DFT results

- MgSiO3 (C2/m, No. 12), -1% biaxial strain parallel to (001): GGA-PBEsol (remark: doubtful) hole conductivity effective mass (directional harmonic mean) 2.843 m0
- rutile MgF2 (P42/mnm, No. 136), ε_biax = +3% in the (001) plane, all other strains zero: HSE06@PBE calculated minimum direct band gap 8.768 eV [experimental value: unstrained MgF2 (P42/mnm): band gap = 12.4 eV (reflectance)]
- CrMn5GaGe (Amm2, No. 38): MACE-MPA-0 (machine-learned potential) (remark: doubtful: it relaxed to a cell whose proportions differ from the given one's by over 8%) lowest optical phonon frequency at Γ (imaginary shown as negative) 79.42 cm⁻¹
- SrNi2B2O7 (C2, No. 5): PBE+U magnetic moment 0.00 μB/atom
- KSr2AsI2 (P-6m2): PET-OMAD-S (machine-learned potential) second-order elastic constant C44 14.54 GPa
- NbW2MoS8 (P3m1, No. 156), ε_biax = +2% in the (0001) plane, all other strains zero: PBE+D3(BJ) (remark: doubtful) density of states within about 0.4 eV of the Fermi energy 0.190 states/eV per atom
- PtP2SnSe6 (C2), +0.5% uniaxial strain along [001]: r2SCAN+rVV10 electron effective mass m* 0.55 m0
- ScV2N2Cl (P-6m2): GGA-PBEsol E_form -1.22 eV atom⁻¹